Simulation summary

HSEsol run on As2 La6 S1 Se3 [C2], lattice fixed to that of La6P2Se3S finished: electronic DOS in a window of about ±0.4 eV centered on the Fermi energy = 0.363 states/eV per atom
PET-MAD-S 1.6 (machine-learned potential) run on Al2 Cu1 Li1 Te4 [I-4] finished: frequency of the lowest Γ-point optical mode (negative values denote imaginary frequencies) = 55.01 cm-1
PBE0 run on Ac1 Cs1 Se2 [P6_3/mmc] finished: calculated energy gap = 4.00 eV
PET-OMat-S (machine-learned potential) run on hafnium germanate [Pmmm] finished: Voigt–Reuss–Hill shear modulus = 72.63 GPa, Young's modulus (Voigt–Reuss–Hill average) = 193.8 GPa, Poisson's ratio (Hill) = 0.334, vL (polycrystal) = 6.173 km s⁻¹, polycrystalline shear wave velocity = 3.082 km s⁻¹, Debye temperature derived from elastic moduli = 457.3 K
DFT (r2SCAN) run on Mo1 Pd1 Zr2 [P4/mmm] finished: formation energy per atom = -0.42 eV/atom
DFT (LDA) run on tetradymite-type Sb2SeTe2 [R-3m], at 4 GPa finished: V/N = 27.8 Å³ per atom; vs experiment: Sb2SeTe2 (R-3m) at ambient pressure: volume 30.32 Å³/atom (302 K, diffraction)
HSE06+D3 run on nitrogen [Cmcm], uniaxial strain ε = +3% along [010] (remark: doubtful: two programs disagree under rev-vdW-DF2) finished: a-axis lattice constant = 4.628 Å, mean lateral strain ε_lat = -0.843 %
SevenNet-l3i5 (machine-learned potential) run on Si4GeSn3 [Cm], -3% uniaxial strain along [100] finished: frequency of the lowest Γ-point optical mode (negative values denote imaginary frequencies) = 72.29 cm-1
OFR2 run on BaIn5 [P6/mmm] finished: electronic DOS in a window of about ±0.2 eV centered on the Fermi energy = 0.503 states/eV per atom
DFT (r2SCAN) run on Br1 Ca1 Cs1 I3 Rb1 [Imm2] finished: V/N = 47.1 Å³ per atom
MACE-MPA-0+D3(BJ) (machine-learned potential) run on Cd2 Mg1 O5 Zn2 [Imm2] (remark: without LO-TO splitting) finished: highest phonon wavenumber at q = 0 (without LO–TO splitting) = 543 cm-1
DFT (r2SCAN) run on LiMoOsAl [F-43m], -1.2% biaxial strain in the (001) plane (remark: without LO-TO splitting) finished: highest phonon wavenumber at q = 0 (without LO–TO splitting) = 482 cm-1